Computed values

PBE predicts that a two-dimensional crystal of HfTaSe4 (-1.5% biaxial strain in its plane) (remark: without LO-TO splitting) has an ω_max(Γ) of 246 cm^-1.
MACE-MPA-0+D3(BJ) (machine-learned potential) gives Hf2ZrSSe5 in P3m1 (+1.6% biaxial strain in the (0001) plane, other dimensions held) (remark: without LO-TO splitting) an ω_max(Γ) of 292 cm^-1.
PBE gives K4ZnSbAs in R3m, #160 (remark: without LO-TO splitting) an ω_max(Γ) of 295 cm^-1.
SevenNet-0 (machine-learned potential) gives LiAlZr2O6 in P4/mmm, #123 (remark: without LO-TO splitting) an ω_max(Γ) of 809 cm^-1.
rigid-ion Morse (force field) predicts that CaZnTi2O6 in P4/mmm (remark: without LO-TO splitting) has an ω_max(Γ) of 772 cm^-1.
revPBE+D3(BJ) gives MgZnO2 in P-6m2 (+1.6% uniaxial strain along [0001]) (remark: without LO-TO splitting) an ω_max(Γ) of 531 cm^-1.
PET-OMAD-S+D3(BJ) (machine-learned potential) predicts that ordered AlP0.5Sb0.5 in P3m1, #156 (remark: without LO-TO splitting) has an ω_max(Γ) of 415 cm^-1.
PBEsol predicts that sodium nitrite in Imm2, #44 (+4.5% shear strain between [001] and [100]) (remark: without LO-TO splitting) has an ω_max(Γ) of 1343 cm^-1. Experimentally, unstrained NaNO2 (ferroelectric, Imm2) has a highest zone-centre phonon of 1320 cm⁻¹ (298 K, nu1 internal mode, A1; only TO frequencies listed).
PBE gives HfSnO4 in P-4m2 (remark: without LO-TO splitting) an ω_max(Γ) of 666 cm^-1.
PBEsol gives RbCuTiN2 in P-4m2, #115 (remark: without LO-TO splitting) an ω_max(Γ) of 537 cm^-1.
PBE+D3(BJ) gives alpha-calcium fluoride (-0.5% uniaxial strain along [001]) (remark: without LO-TO splitting) an ω_max(Γ) of 324 cm^-1. In the lab, unstrained CaF2 (fluorite, Fm-3m) shows a highest zone-centre phonon of 320 cm⁻¹ (Raman spectroscopy).
PBEsol predicts that Ti2CO2 in I-4m2 (remark: without LO-TO splitting) has an ω_max(Γ) of 727 cm^-1.